When NbInS2 [P-6m2, hexagonal] is calculated with r2SCAN+rVV10, from the optical spectrum, the free-carrier plasma energy is 2.18 eV. We ran r2SCAN, from the optical spectrum on AlGa2Y6 [Immm, orthorhombic] and found that its free-carrier plasma energy is 1.25 eV. We ran r2SCAN, from the optical spectrum on CsCl-type InLa [Pm-3m, cubic] and found that its free-carrier plasma energy is 3.19 eV. We ran r2SCAN, from the optical spectrum on AlCuTm [P-62m, hexagonal] and found that its free-carrier plasma energy is 4.19 eV. We ran r2SCAN, from the optical spectrum on Ni20Al3B6 [Fm-3m] and found that its free-carrier plasma energy is 2.97 eV. When AlTi2C MAX phase is calculated with r2SCAN, from the optical spectrum, the free-carrier plasma energy is 3.96 eV. When Fe2Mn3Si3 [P63/mcm, hexagonal] is calculated with r2SCAN, from the optical spectrum, the free-carrier plasma energy is 3.36 eV. We ran r2SCAN, from the optical spectrum on Sc4S3 [Pm-3m, cubic] and found that its free-carrier plasma energy is 4.22 eV. We ran r2SCAN, from the optical spectrum on HfSeI [P42/mmc, tetragonal] and found that its free-carrier plasma energy is 2.88 eV. When Hf4Zn2O [C2/m] is calculated with r2SCAN, from the optical spectrum, the free-carrier plasma energy is 4.00 eV. When La4MgTi3O12 [P-1] is calculated with r2SCAN, from the optical spectrum, the free-carrier plasma energy is 0.81 eV. We ran r2SCAN, from the optical spectrum on B2 NiSi [Pm-3m] and found that its free-carrier plasma energy is 5.88 eV. Measurements on NiSi (Pnma) find a plasma energy of 3.8 eV (Drude fit to optical constants). We ran r2SCAN, from the optical spectrum on In2Y5O2 [Imma, orthorhombic] (wavelength: 633, thickness: 10) and found that its free-carrier plasma energy is 1.91 eV. When Cu2As [P4/nmm, tetragonal] is calculated with r2SCAN+rVV10, from the optical spectrum, the free-carrier plasma energy is 6.37 eV. When InNi3Ge2 [P6/mmm, hexagonal] is calculated with r2SCAN, from the optical spectrum, the free-carrier plasma energy is 4.76 eV. We ran r2SCAN+rVV10, from the optical spectrum on HfCs6S4 [P63mc, hexagonal] and found that its free-carrier plasma energy is 0.98 eV.